Crystal & Symmetry & Case & Functional & Remark & Result & observed \\
\hline
RhSn$_{2}$ & Fm-3m, No. 225 & - & vdW-DF3-opt2 & - & elastic modulus C$_{44}$ 28.38 GPa; VRH Poisson's ratio 0.368; isotropic aggregate V$_{P}$ 4.085 km s⁻¹; v$_{t}$ (polycrystal) 1.865 km s⁻¹; Debye temperature derived from elastic moduli 225.3 K & - \\
Cd6LaSc & P4/mmm & - & DFT (PBEsol) & - & density of states within about 0.2 eV of the Fermi energy 0.393 states/eV per atom & - \\
ferrous telluride & I4/m, No. 87 & - & DFT (PBEsol) & - & net spin moment 0.86 μ_B/atom & - \\
Cd$_{3}$Dy & Fm-3m, No. 225 & - & MACE-MPA-0 (machine-learned potential) & not the ground state & isotropic aggregate V$_{P}$ 3.308 km s⁻¹; v$_{t}$ (polycrystal) 1.799 km s⁻¹; Debye temperature derived from elastic moduli 209.8 K & - \\
Ba2Zn7Sn & P-4m2 & - & HSE06 hybrid DFT & doubtful: it includes the strain energy of another functional's geometry & enthalpy of formation -0.23 eV per atom & - \\
TiCo & Pm-3m, No. 221 & - & MACE-MPA-0 (machine-learned potential) & not the ground state & volume 13.3 A^3/atom & - \\
C18H12N2S2 & C2 & - & r2SCAN+D3(BJ) & doubtful & hole effective mass (harmonic mean over directions) 2.503 m0 & - \\
Mg$_{4}$La$_{4}$BiP$_{3}$O$_{2}$ & Amm2, No. 38 & - & r2SCAN meta-GGA & - & density of states within about 0.4 eV of the Fermi energy 0.451 states/eV per atom; G$_{Hill}$ 52.82 GPa; E$_{VRH}$ 130.5 GPa; VRH Poisson's ratio 0.235; isotropic aggregate V$_{P}$ 5.196 km s⁻¹; v$_{t}$ (polycrystal) 3.056 km s⁻¹ & - \\
Ru6Co6CuNi3 & Fmm2 & - & r2SCAN meta-GGA & - & enthalpy of formation 0.14 eV per atom & - \\
C$_{4}$H$_{14}$Br$_{2}$CoN$_{2}$O$_{6}$ & P2$_{1}$/c, No. 14 & - & HISS & - & hole effective mass (harmonic mean over directions) 2.029 m0; largest local magnetic moment (spin contribution) 2.724 μB & - \\
UCu$_{2}$P$_{2}$ & P-3m1, No. 164 & +0.75% biaxial strain parallel to (10-10) & TM & - & computed bandgap energy 0.00 eV & - \\
Nb$_{3}$HfO$_{8}$ & Pmmm, No. 47 & -1% [100] uniaxial strain & r2SCAN meta-GGA & - & longest center-to-vertex distance in the Hf coordination polyhedron 2.066 Å; avg. transverse strain ε$_{T}$ 0.332 % & - \\
KUCuTe$_{3}$ & Cmcm, No. 63 & - & MACE-MPA-0 (machine-learned potential) & - & lowest zone-center optical phonon frequency (negative if imaginary) 24.93 1/cm & - \\
LiNaBi$_{2}$Te$_{4}$ & Imma, No. 74 & Imma-ordered, unlike-pair fraction 62% & SevenNet-l3i5 (machine-learned potential) & - & G$_{Hill}$ 14.30 GPa; E$_{VRH}$ 37.07 GPa; maximum phonon frequency at Γ (simulation cell) 160.4 1/cm; total-energy difference E − E(ordered P2/m) 49.13 meV per atom; VRH Poisson's ratio 0.296; isotropic aggregate V$_{P}$ 2.789 km s⁻¹ & - \\
Be2SnGeBi4 & I-4 & - & MACE-MPA-0 (machine-learned potential) & - & elastic modulus C$_{44}$ 14.58 GPa; VRH Poisson's ratio 0.366; isotropic aggregate V$_{P}$ 2.845 km s⁻¹; v$_{t}$ (polycrystal) 1.308 km s⁻¹; Debye temperature derived from elastic moduli 141.9 K & - \\
FeIr2Ge & Fm-3m & - & vdW-DF2 & - & net spin moment 0.91 μ_B/atom & - \\
Mn$_{3}$AlB$_{4}$ & Pmmm, No. 47 & +2% biaxial strain parallel to (001) & DFT (PBEsol) & - & volume 8.5 A^3/atom & - \\
fcc iridium & - & +1.5% biaxial strain parallel to (110) & r2SCAN meta-GGA & - & mass density 21.85 g/cm^3; nearest-neighbor distance averaged over all atoms 2.702 Å; shortest Ir–X distance (X in the first shell) 2.702 Å; longest center-to-vertex distance in the Ir coordination polyhedron 2.765 Å; strain along the (110) plane normal -0.808 % & unstrained Ir (Fm-3m): density 22.41 g/cm³ (293 K) \\
Sc$_{6}$Fe$_{3}$Zn$_{3}$BC$_{2}$ & C2/m, No. 12 & - & DFT (PBEsol) & - & density of states within about 0.4 eV of the Fermi energy 0.494 states/eV per atom & - \\
WSe2 & P-6m2 & - & HSEsol & - & computed bandgap energy 1.57 eV & WSe2 (layered bulk crystal, P63/mmc): band gap 1.32 eV (scanning tunnelling spectroscopy) \\
Fe2Co5Ni & I4/mmm & -3% uniaxial strain along [001] & DFT (PBEsol) & - & volume 10.5 A^3/atom & - \\
Mg2HfPb & P4/mmm & +2.25% shear strain between [100] and [001] & HISS & - & density of states within about 0.2 eV of the Fermi energy 0.336 states/eV per atom; ⟨v$_{F}$⟩ 7.535 10⁵ m/s; strain energy 1.849 meV per atom; shear stress component 1.190 GPa & - \\
Sc$_{2}$BiSb & P3m1, No. 156 & P3m1-ordered, unlike-pair fraction 25% & r2SCAN meta-GGA & - & volume 26.6 A^3/atom & - \\
Au4MnS4 & I-42m & - & r2SCAN meta-GGA & - & volume 21.3 A^3/atom & - \\
Cu2NiO2 & C2/c & spins up-up-down-down & PBEsol+U & - & net spin moment 0.00 μ_B/atom & - \\
CeNF & R-3m & - & SevenNet-0 (machine-learned potential) & - & G$_{Hill}$ 51.19 GPa; E$_{VRH}$ 134.6 GPa; elastic modulus C$_{11}$ 201.5 GPa; elastic modulus C$_{12}$ 99.25 GPa; elastic modulus C$_{13}$ 79.64 GPa; elastic modulus C$_{33}$ 176.7 GPa & - \\
Au$_{2}$AlGaSe$_{4}$ & I222, No. 23 & keeping the Au$_{2}$AlGaS$_{4}$ lattice & r2SCAN+D3(BJ) & - & computed lowest direct band-gap energy E$_{dir}$ 0.640 eV & - \\
CaCd2P2 & P-3m1 & +1% biaxial strain in the (0001) plane & DFT (PBEsol) & - & volume 22.0 A^3/atom & unstrained CaCd2P2 (P-3m1): volume 22.28 Å³/atom (diffraction) \\
Zn4InAlO7 & P63/mmc & -2.4% uniaxial strain along [1-100], other dimensions held & DFT (PBEsol) & - & strain energy 5.960 meV per atom; axial stress under uniaxial loading (tensile positive) -5.780 GPa & - \\
PSeO & I4/mmm, No. 139 & - & HSE06 hybrid DFT & - & computed bandgap energy 0.00 eV & - \\
C40 TiSi2 & P6222 & +2% biaxial strain in the (10-10) plane, other dimensions held & PET-MAD-S 1.6 (machine-learned potential) & - & strain energy 11.57 meV per atom; average in-plane stress (tensile positive) 6.376 GPa & - \\
Hf$_{2}$SiGeO$_{8}$ & I-4m2, No. 119 & - & HSE06+BSE & - & E$_{B}$ of the lowest-lying direct exciton 0.666 eV; reflectivity at 589 nm 10.62 %; refractive index at 589 nm 1.967 & - \\